Simulation summary

At the SevenNet-l3i5 (machine-learned potential) level, C54 TiSi2 [Fddd] shows a volume of 14.2 Å3/atom. In the lab, it shows a volume of 14.14 Å³/atom (diffraction). At the PW91 level, B2 ScRu (remark: without LO-TO splitting) shows a maximum zone-center phonon frequency (no LO-TO splitting) of 216 cm-1.